We ran HSEsol on the (112̄0) Pb₂TeS surface [R3̄m] (4.4 Å thick film) and found that its theoretical direct band gap is 2.186 eV.

When the (112̄0) Cd₂SeTe surface [P3m1] (6.8 Å thick film) is calculated with HSE06@PBE, the theoretical direct band gap is 2.311 eV.

We ran HSE06@PBE on a sheet of H4SnN2F2 [C2/m] (1 layer) and found that its theoretical direct band gap is 5.019 eV.

We ran HSE06@PBE on the (112̄0) Mg₄SSe₃ surface [P6̄m2] (6.7 Å thick film) and found that its theoretical direct band gap is 3.200 eV.

When the (010) InGaAlAs₃ surface [Imm2] (4.2 Å thick film) is calculated with HSE06@PBE, the theoretical direct band gap is 2.010 eV.

When the (112̄0) CdSiN₂ surface [R3m] (9.4 Å thick film) is calculated with SCAN, the theoretical direct band gap is 0.592 eV.

Measurements on CdSe (F-43m) find a band gap of 1.7 eV (zincblende, 300 K). We ran r2SCAN on sphalerite-type cadmium selenide and found that its theoretical direct band gap is 0.974 eV.

Experimentally, bulk Sb2SeTe2 (R-3m) has a band gap of 0.34 eV (296 K, optical transmission). We ran LDA (VWN) on a 2D sheet of tetradymite-type Sb₂SeTe₂ (1L) and found that its theoretical direct band gap is 0.907 eV.

When the (112̄0) BaYbPBr surface [R3m] (6.7 Å thick film) is calculated with HSEsol (remark: 4f levels left out), the theoretical direct band gap is 1.335 eV.

In experiments on SiO2 (P42/mnm), the optical gap is 8.75 eV (single crystal, 290 K, optical absorption threshold). We ran HSE06+D3(BJ) on α-quartz silica [P3₁21] and found that its theoretical direct band gap is 7.972 eV.

As measured, bulk ZrTiO4 (alloy, Pbcn) has a band gap of 3.65 eV (diffuse reflectance at room temperature). When the (010) surface plane of ZrTiO₄ (zirconium titanate) [P2₁/m] (5.8 Å thick film) is calculated with HSEsol, the theoretical direct band gap is 5.671 eV.

We ran PBE on the (11-20) surface of InAl2Sb3 [P3m1] (6.7 Å film) and found that its theoretical direct band gap is 0.423 eV.

In the lab, bulk GeS (Pnma) shows a smallest direct gap of 1.6 eV (single crystal, room-temperature absorption). We ran HSE06@PBE on a sheet of orthorhombic GeS [Pnma] (3 layers) and found that its theoretical direct band gap is 1.988 eV.

When the (010) surface of Sb2STe2 [C2/m] (6.2 Å film) is calculated with PBE (remark: doubtful: the cells may differ in a second way, such as a distortion that only some of them made, so their differences needn't come from the stated change), the theoretical direct band gap is 0.290 eV.

We ran PBE on the (11-20) surface of ScAlN2 [P3m1] (8.3 Å film) and found that its theoretical direct band gap is 2.149 eV.

When Ge₃STe₂ [Cm] is calculated with HSE06@PBE, the theoretical direct band gap is 0.743 eV.